First-principles data

## Pd2 Si2 Ta1 Ti1 (Amm2)
DFT-r2SCAN results
energy of formation: -0.36 eV/atom

## Pt2 Sc1 Zn3 (P6/mmm)
DFT-HSE06 results
bulk modulus: 138 GPa

## LuAgCuZn3 (Amm2)
DFT-HSE06 results
volume: 17.0 Å³/atom

## Al1 As1 Ga1 P1 (R3m)
DFT (LDA) results
volume: 21.2 Å³/atom

## As2 Bi2 Hg1 In1 (Pm)
DFT-r2SCAN results
lowest optical phonon at the zone centre (negative if imaginary): 41.06 cm⁻¹

## indium sulphide (C2/m), (001) in-plane biaxial strain of +3%, no out-of-plane cell relaxation
DFT-PBEsol results
remark: without LO-TO splitting
top optical phonon: 293 cm-1
expt.: unstrained In2S3 (beta, I41/amd): highest zone-centre phonon = 368 cm⁻¹ (300 K, Raman)

## HfO2 (P42/nmc)
DFT-HSE06 results
volume: 10.9 Å³/atom
expt.: HfO2 (P21/c): volume = 11.53 Å³/atom (diffraction)

## Ba1 Cu2 O4 Se2 Sr3 (I4mm)
SevenNet-0 (machine-learned potential) results
volume: 19.0 Å³/atom

## Ca4Cd (I4/m)
DFT (LDA) results
remark: without LO-TO splitting
top optical phonon: 176 cm-1

## C1 Fe1 Y2 Zn1 (P4/mmm)
DFT-HSE06 results
volume: 17.7 Å³/atom

## LaAuSe2 (Pnnm)
DFT-PBEsol results
hole mass (harmonic mean over directions): 0.639 m_e
shear modulus (Hill average): 14.19 GPa
Young's modulus (Hill average): 38.44 GPa
Poisson's ratio (Hill average): 0.354
longitudinal speed of sound in a polycrystal: 2.891 km/s

## CuAu-ordered AISe
DFT-r2SCAN results
remark: without LO-TO splitting
top optical phonon: 209 cm-1
expt.: AgInSe2 (I-42d): highest zone-centre phonon = 219 cm⁻¹ (single crystal, polarised far-infrared reflectivity at room temperature)

## Mo1 O4 W1 (Cmmm), -2.25% strain along the [001] axis, no transverse cell relaxation
DFT (LDA) results
density of states within about 0.2 eV of the Fermi level: 0.259 states/eV per atom

## RbMgAgTe2 (I-4m2), -1% uniaxial strain along [001]
DFT-PBEsol results
remark: doubtful: two programs disagree under PBEsol
birefringence (extraordinary less ordinary index): -0.110

## Sc2ZrSe4 (Cmmm)
PET-OMat-S (machine-learned potential) results
bulk modulus: 64 GPa

## Cd1 Hg3 S1 Te3 (Amm2), (001) biaxial strain, ε = -0.8%
HISS results
remark: doubtful: the k-mesh, or the interpolation on it, may be too coarse
energy relative to the unstrained cell: 0.798 meV/atom
mean in-plane stress, positive in tension: -0.453 GPa

## Nb1 Ni2 (Cmcm), (001) biaxial strain, ε = +1.6%
DFT-HSE06 results
density of states within about 0.2 eV of the Fermi level: 0.353 states/eV per atom

## Zn5Ag (P4/mmm)
PET-OMat-S (machine-learned potential) results
volume: 15.5 Å³/atom

## Au1 Ga1 Te2 (P1), (001) biaxial strain, ε = -1%
PET-OMat-S+D3(BJ) (machine-learned potential) results
volume: 27.7 Å³/atom

## Ru (Fm-3m)
v2-sregTM results
density of states within about 0.4 eV of the Fermi level: 1.115 states/eV per atom

## F6 Ra1 Rb1 (Pm-3), uniaxially strained by -2% along [001]
r2SCAN+SOC results
density of states within about 0.2 eV of the Fermi level: 1.322 states/eV per atom
energy relative to the unstrained cell: 0.280 meV/atom
uniaxial stress, positive in tension: -0.251 GPa

## HgZnS2 (Pmn21)
DFT-PBEsol results
lowest optical phonon at the zone centre (negative if imaginary): 25.61 cm⁻¹
mean lattice thermal conductivity at 300 K: 2.125 W/(m K)

## Br6 Ga2 Ra1 (R3)
rev-vdW-DF2 results
mean electron mass: 1.20 m_e

## Ag3 F1 O4 S1 (P-43m)
HISS results
lowest optical phonon at the zone centre (negative if imaginary): 46.08 cm⁻¹